{"compound": "zincblende Si0.5Ge0.5", "method": "DFT-r2SCAN", "remark": "without LO-TO splitting", "highest-frequency Γ mode without LO–TO splitting [cm^-1]": 415, "observed": "Si0.5Ge0.5 (diamond-type random alloy, Fd-3m): highest zone-centre phonon 490 cm⁻¹ (film, 300 K, Raman scattering)"}
{"compound": "ordered Ta0.5Nb0.5Sb", "space_group": "Imm2", "method": "DFT-PBEsol", "remark": "without LO-TO splitting", "highest-frequency Γ mode without LO–TO splitting [cm^-1]": 238}